Calculated properties

1. tetragonal Au2Y in I4/mmm, #139: r2SCAN volume 21 Å³ per atom
2. iridarsenite (IrAs2): LDA a 6.024 angstrom, lattice constant b 6.041 angstrom, c 6.135 angstrom, β 113.14 degrees [experimental value: a = 6.055, b = 6.072, c = 6.159 Å (powder, on the paper's own axes)]
3. monoclinic K4GeP4S12 in C2/c, #15: r2SCAN+D3 volume 25 Å³ per atom [experimental value: volume = 25.91 Å³/atom (293 K, diffraction)]
4. α-quartz-type GaAsO4: r2SCANh formation energy per atom -1.7 eV atom⁻¹ [experimental value: formation enthalpy = -240.6 kcal/mol (298 K)]
5. YAB (YAl3B4O12): optB86b-vdW G (polycrystalline average) 78.8 GPa, isotropic Young's modulus 208 GPa, polycrystalline Poisson's ratio ν 0.321, single-crystal elastic constant C11 384 GPa, single-crystal elastic constant C12 210 GPa, single-crystal elastic constant C13 94.7 GPa [experimental value: C11 = 404.7 GPa (295 K, ultrasonic pulse-echo), C12 = 211.4 GPa (295 K, ultrasonic pulse-echo), C13 = 97.5 GPa (295 K, ultrasonic pulse-echo)]
6. tetragonal gamma-AlLiO2: r2SCAN longitudinal sound velocity 8.12 km s⁻¹, S-wave velocity VS 4.56 km s⁻¹, Debye temperature TD 688 K [experimental value: AlLiO2 (phase not stated): Debye temperature = 676 K (calorimetric, low-temperature heat capacity)]
7. tetragonal AgHf in P4/nmm, #129: vdW-DF2 formation energy per atom -0.1 eV atom⁻¹
8. Ba3V2O8 in R-3m: PBE0 (remark: the highest polar mode's) νTO(Γ) 900 1/cm
9. α-Ta2SrO6: r2SCAN E_coh 7.13 eV atom⁻¹
10. CoNb2O6 in Pbcn, on the r2SCAN+U structure: HSE06 (remark: on the structure from r²SCAN+U) high-frequency relative permittivity 4.93
11. tetragonal CuBaSF in P4/nmm, #129: HSE06+D3 volume 18 Å³ per atom
12. Tl2Cu2SnS4 in Ibam: optB86b-vdW formation energy per atom -0.4 eV atom⁻¹
13. CsCl-type CsBr in Pm-3m: PET-OMAD, harmonic, on a structure that the potential relaxed and DFT didn't νTO(Γ) 67.3 1/cm [experimental value: zone-centre TO phonon = 75 cm⁻¹ (CsCl type)]
14. Cu3Au-type Rh3Hf: HSE06+D3 magnetic moment per atom 0.0 μB per atom
15. trigonal MnI2 in P-3m1, #164: rVV10 (remark: in its own antiferromagnetic order) magnetic moment per atom 0.0 μB per atom
16. cubic Cr23C6 in Fm-3m, #225: rev-vdW-DF2 magnetic moment per atom 0.0 μB per atom
17. α-CaF2: revPBE+D3 a 5.505 angstrom [experimental value: a = 5.463 Å (fluorite type)]
18. cubic GaHfPd2 in Fm-3m, #225: r2SCAN0 magnetic moment per atom 0.0 μB per atom
19. monoclinic Pt5Se4 in P21/c, #14: PBE a 6.672 angstrom, lattice constant b 4.686 angstrom, c 11.275 angstrom, β 101.55 degrees [experimental value: a = 6.577, b = 4.61, c = 11.122 Å (X-ray diffraction, on the paper's own axes)]
20. rutile FeF2: BEEF-vdW a 4.782 angstrom, c 3.393 angstrom [experimental value: a = 4.69, c = 3.31 Å (rutile)]
21. hexagonal Fe2BP3O12 in P63/m, #176: B3LYP calculated band gap Eg 4.0 eV
22. hexagonal InTi2C in P63/mmc, #194: BLYP (remark: without LO-TO splitting) top zone-centre optical mode 583 1/cm
23. ErPdSb in F-43m: revPBE+D3 single-crystal elastic constant C33 165 GPa, single-crystal elastic constant C44 54.8 GPa, single-crystal elastic constant C66 54.8 GPa
24. orthorhombic CuCs2Cl4 in Pnma, #62: r2SCAN+D3 volume 32 Å³ per atom [experimental value: volume = 32.85 Å³/atom (diffraction)]